SrMnSi2 (space group I4/mmm), at 4 GPa | PBE | theoretical E_gap: 0.00 eV
SiGe (space group Cm), +3% shear strain between [010] and [001] | PBE | theoretical E_gap: 0.37 eV; vs measured: Si0.5Ge0.5 (alloy, amorphous): optical gap = 1.43 eV (film, hydrogenated a-Si,Ge:H, about 50 at.% Ge, magnetron sputtered, Tauc plot)
zinc-blende ZnSe (space group F-43m), +2.4% uniaxial strain along [110], other dimensions held | PBEsol | theoretical E_gap: 1.08 eV; vs measured: ZnSe (F-43m): band gap = 2.7 eV (p-type)
wurtzite AlAs (space group P63mc), on the lattice of GaAs | PBEsol | theoretical E_gap: 1.62 eV; vs measured: unstrained AlAs (F-43m): band gap = 2.16 eV
Ga5NAs4 (space group R3m) | PBE | theoretical E_gap: 0.00 eV
Zr3TiO8 (space group Pmm2) | HSE03 | theoretical E_gap: 3.99 eV
LaAlGa2O6 (space group R3), on the lattice of InAlGa2O6 | HSE06 | theoretical E_gap: 5.31 eV
RuB4 (space group Pnnm), at 2 GPa | r2SCAN | theoretical E_gap: 0.00 eV